Simulation summary

C18H10Cl2O2S2 (P-1), +1.5% uniaxial strain along [100]
functional: HSE06+D3
unit cell dimension a: 4.001 Å
unit-cell parameter b: 8.842 Å
cell length c: 11.14 Å
crystallographic density Dx: 1.668 g/cc
nearest-neighbor distance averaged over all atoms: 1.264 Å
shortest O–X distance (X in the first shell): 1.224 Å
measured: C18H10Cl2O2S2 (P-1): a = 3.861, b = 8.825, c = 11.232 Å (single crystal, 130 K, single-crystal X-ray diffraction, on the paper's own axes)

SrNiCuZn (R3m)
functional: HSE12s
average DOS within approximately ±0.2 eV of the Fermi level: 0.383 states/eV per atom
mean Fermi velocity ⟨vF⟩: 6.706 10⁵ m/s

CoV (Pm-3m)
functional: r²SCAN
unit cell dimension a: 2.889 Å
crystallographic density Dx: 7.567 g/cc
nearest-neighbor distance averaged over all atoms: 2.502 Å

Ca2Fe2Ge2N (C2/m)
functional: PBEsol
unit cell dimension a: 10.64 Å
unit-cell parameter b: 3.928 Å
cell length c: 6.871 Å
crystallographic density Dx: 5.223 g/cc
nearest-neighbor distance averaged over all atoms: 2.139 Å
interaxial angle β in the conventional cell: 129.0 degrees

YScIn2N4 (R3m)
functional: HSE06
calculated band gap Eg: 2.13 eV

ZrPdSi (P6_3mc)
functional: PBEsol
ΔHf: -0.94 eV atom⁻¹

TaSn3Se8 (P3m1)
functional: MS1
remark: doubtful: it includes the strain energy of another functional's geometry
ΔHf: -0.39 eV atom⁻¹

TaMoFe4 (P-3m1)
functional: PBEsol
remark: doubtful
average DOS within approximately ±0.4 eV of the Fermi level: 1.290 states/eV per atom
degree of spin polarisation around EF: 3.80 %
largest on-site spin moment: 1.072 μ_B

Au3TeSe3Br (R3m)
functional: ωB97X
calculated minimum direct band gap: 5.839 eV

Cs3RbIr2Cl2Br10 (Pmm2), under 8 GPa
functional: HSE06
remark: doubtful: the run may have ended in a false, metastable or unconverged electronic or spin state
largest on-site spin moment: 0.000 μ_B

Cs3SO4H (P-43m), +2% [111] uniaxial strain, lateral dimensions fixed
functional: DD-PBE0
calculated minimum direct band gap: 5.828 eV

Sr2BiSbO4BrCl (Pm)
functional: WC
hole eff. mass (directional harmonic avg.): 1.524 m₀

AlGaS2 (Cm)
functional: r²SCAN0
calculated minimum direct band gap: 3.817 eV

Fe4Ni3 (I4/mmm), under uniaxial strain of -3.6% in the [001] direction
functional: PBEsol+DMFT
largest long-lived d-shell local moment in the paramagnetic state: 1.980 μ_B
highest instantaneous on-site magnetic moment of the d electrons: 2.481 μ_B
quasiparticle mass enhancement: 3.921

Sc3P2Bi (P6_3/mmc), under uniaxial strain of -1.5% in the [0001] direction
functional: PBEsol
V/N: 20.3 Å3/atom

LaFeAl4 (Pmma)
functional: PBEsol
average DOS within approximately ±0.4 eV of the Fermi level: 0.598 states/eV per atom